DFT results

Within PBEsol, ZnK₂GeCl₆ in R3 (+1.5% isotropic strain within the (101̄0) plane) is found to have a calculated lowest direct band-gap energy E_dir of 3.549 eV.
Within HSE06, CoAl in P213 is found to have a calculated lowest direct band-gap energy E_dir of 0.591 eV.
Within evGW0@r²SCAN, tetradymite (Bi₂Te₂S) in R3̄m (+3.38% [11̄00]/[0001] shear strain) is found to have a calculated lowest direct band-gap energy E_dir of 0.731 eV. As measured, unstrained Bi2Te2S (R-3m) has a band gap of 0.22 eV (polycrystal, from the Seebeck coefficient against temperature).
TiZrBa₂S₆ in Fm3̄m was studied in rSCAN, where its calculated lowest direct band-gap energy E_dir equals 0.245 eV.
Within HSEsol, Zn₂Hg₂MgSe₅ in I4̄m2 is found to have a calculated lowest direct band-gap energy E_dir of 1.321 eV and a directionally averaged hole effective mass (harmonic mean) of 0.244 m₀.
SnHfSiGeO7 in P1 (-2.4% uniaxial strain along [001]) was studied in AK13, where its calculated lowest direct band-gap energy E_dir equals 4.082 eV.
Within HSE06, Zn₄CdTe₅ in P3m1 (+2% isotropic strain within the (0001) plane) is found to have a calculated lowest direct band-gap energy E_dir of 1.839 eV.
Within EV93, Ca2AlGaTa2O10 in C2 is found to have a calculated lowest direct band-gap energy E_dir of 4.153 eV.
Mg₅CaAs₄ in P3̄m1 (-1.5% isotropic strain within the (101̄0) plane) was studied in HSE12, where its calculated lowest direct band-gap energy E_dir equals 2.268 eV, its strain energy equals 3.250 meV per atom and its mean in-plane stress σ_∥ (positive = tensile) equals -1.604 GPa.
IrScLiSb in F4̄3m was studied in WC, where its calculated lowest direct band-gap energy E_dir equals 1.050 eV.
Al₂GaN₂Sb in P2₁ (using the GaAl₂N₂As cell parameters) was studied in LDA, where its calculated lowest direct band-gap energy E_dir equals 1.313 eV.
Within GLLB-SC, Sr3Se2Te in P-3m1 (on the lattice of Ba3Se2Te) is found to have a calculated lowest direct band-gap energy E_dir of 3.971 eV.
Within TM, stibnite Sb2S3 in Pnma (+2% uniaxial strain along [001], other dimensions held) is found to have a calculated lowest direct band-gap energy E_dir of 1.451 eV. Experimentally, unstrained Sb2S3 (Pnma) has a smallest direct gap of 1.72 eV (single crystal, optical absorption).
Within DD-RSH-CAM, GeS₂ in I4̄2d is found to have a calculated lowest direct band-gap energy E_dir of 4.386 eV.
C₆H₄ClNO₂ in P1 was studied in r²SCANh, where its calculated lowest direct band-gap energy E_dir equals 4.428 eV.
Hg₃CdSTe₃ in Amm2 (+1.6% isotropic strain within the (001) plane) was studied in PBEsol+D3(BJ) (remark: doubtful: the gap is so narrow that the bands may be crossed or inverted), where its calculated lowest direct band-gap energy E_dir equals 0.036 eV.
Within PBEsol+SOC, SrS2 in I4/mcm is found to have a calculated lowest direct band-gap energy E_dir of 1.924 eV.
Within HSE12, BiTa₂K₃O₉ in P3̄m1 is found to have a calculated lowest direct band-gap energy E_dir of 3.908 eV.
Within HSE06, BiLuO₃ in R3̄ (at 8 gigapascals) is found to have a calculated lowest direct band-gap energy E_dir of 3.627 eV.
CaC₂N₂Se₂ in C2/c (uniaxial [010] strain of +3.6%) was studied in PBEsol+D3(BJ), where its calculated lowest direct band-gap energy E_dir equals 3.030 eV.
Within HSE06, Cs2HfBr5I in I4mm (-1% uniaxial strain along [110]) is found to have a calculated lowest direct band-gap energy E_dir of 3.826 eV.
BiLu₂PO₆ in R3m was studied in HSE06, where its calculated lowest direct band-gap energy E_dir equals 4.150 eV.
Within r2SCAN, LiNO₃ in R3̄c is found to have a calculated lowest direct band-gap energy E_dir of 4.032 eV.
SnTiHfO₆ in P312 (at 3 gigapascals) was studied in optB88-vdW, where its calculated lowest direct band-gap energy E_dir equals 2.591 eV.
Sn3GeS4 in Pm was studied in r2SCAN, where its calculated lowest direct band-gap energy E_dir equals 1.348 eV. Experimentally, Ge0.25Sn0.75S (Pnma) has a smallest direct gap of 1.31 eV (nanostructure, diffuse reflectance).
Rb2AuCl in R3m was studied in PBEsol, where its calculated lowest direct band-gap energy E_dir equals 2.920 eV.
Within HSE06, PbCd₅S₄Se₂ in P3m1 is found to have a calculated lowest direct band-gap energy E_dir of 1.842 eV.
Within PBEsol, K2Li2ZrTe4 in C222 is found to have a calculated lowest direct band-gap energy E_dir of 1.348 eV.
Within vdW-DF-C09, GaAl2P2Sb in Imm2 (on the lattice of GaAl2P2As) is found to have a calculated lowest direct band-gap energy E_dir of 0.732 eV.
BaSiTe3 in C2/m was studied in r2SCAN, where its calculated lowest direct band-gap energy E_dir equals 1.240 eV.
Mg4TaNbN6 in C2 was studied in LDA, where its calculated lowest direct band-gap energy E_dir equals 2.017 eV.
MgCd2HgSe4 in I-42m was studied in DD-RSH-CAM, where its calculated lowest direct band-gap energy E_dir equals 1.950 eV.